| crystal | symmetry | system | functional | remark | result | lab value |
|---|---|---|---|---|---|---|
| trigonal CaMgCdAs2 | P3m1 | - | an optimally tuned hybrid with spin-orbit coupling | - | calculated band gap 1.51 eV | - |
| triclinic NiV4S8 | P-1 | - | DFT (r2SCAN) | - | largest atomic moment 1.29 μB; magnetisation 0.21 T; size of the spin polarisation at Fermi level 96 % | - |
| CsNaTe2 | P63/mmc | - | r2SCAN+rVV10 | - | net magnetic moment 0.00 μB/atom | - |
| colquiriite-type LiCaVF6 | P-31c | element: Li | DFT (r2SCAN) | - | energy above rivals once emptied of Li -5 meV per atom | - |
| Sr2ErRh2 | Immm | - | DFT (r2SCAN) | 4f levels left out | calculated band gap 0.00 eV | - |
| Fe4O5 | Cmcm | - | DFT (r2SCAN) | - | volume 9.7 Å³/atom | volume 9.94 Å³/atom (diffraction) |
| Li2CuTaSe4 | P-42m | - | r2SCAN+rVV10 | - | net magnetic moment 0.00 μB/atom | - |
| orthorhombic Cs2AgNbS4 | Fddd | - | DD-r2SCANH with spin-orbit coupling | - | calculated band gap 3.64 eV | - |